Simulation summary

crystal & symmetry & case & observed & theory & computed band gap [eV] \\
\hline
cubic mercuric telluride & F$\bar{4}$3m & at a pressure of 6 GPa & HgTe (F-43m) at ambient pressure: band gap 0 eV (a semimetal, at an unstated temperature) & HISS & 0.58 \\
orthorhombic Mg$_3$V$_2$O$_8$ (magnesium orthovanadate) & Cmce & uniaxial strain ∥ [001]: +3.6%, transverse dimensions constant & unstrained Mg3V2O8 (Cmce): optical gap 3.85 eV (fundamental absorption boundary, optical absorption) & DFT-HSE06 & 4.91 \\
cubic Pb$_2$Cs$_2$O$_3$ & I2$_1$3 & - & - & evGW0@PBEsol & 2.70 \\
cubic SrPbF$_6$ (strontium hexafluoroplumbate(IV)) & Fm$\bar{3}$m & at the lattice parameters of SrThF$_6$ & - & DFT-HSE06 & 5.57 \\
orthorhombic Ag$_4$Au$_3$ & Immm & ε_[010] = +2.4%, uniaxial & - & SOGGA & 0.00 \\
orthorhombic ScSi (scandium monosilicide) & Pnma & at the lattice parameters of TiSi & unstrained ScSi (Cmcm): band gap 0 eV (metallic, no gap) & DFT-HSE06 & 0.00 \\
monoclinic SnCd$_2$SeS$_3$ & Cm & - & - & DFT-HSE06 & 2.46 \\
Rb3LaI6 & C2/m & - & - & WC & 3.24 \\
orthorhombic CaBa$_2$F$_6$ & Immm & - & - & PBE0 & 9.41 \\
tetragonal In$_2$K$_3$Br$_5$ & I4/mmm & [110], [001] shear strain component = +3.38% & - & BLYP & 2.22 \\
tetragonal Th$_4$N$_4$I$_3$Br & I4mm & - & - & DFT-PBEsol & 2.54 \\
monoclinic Au$_2$RbCs$_3$P$_2$ & Pm & - & - & DD-r²SCANH & 1.69 \\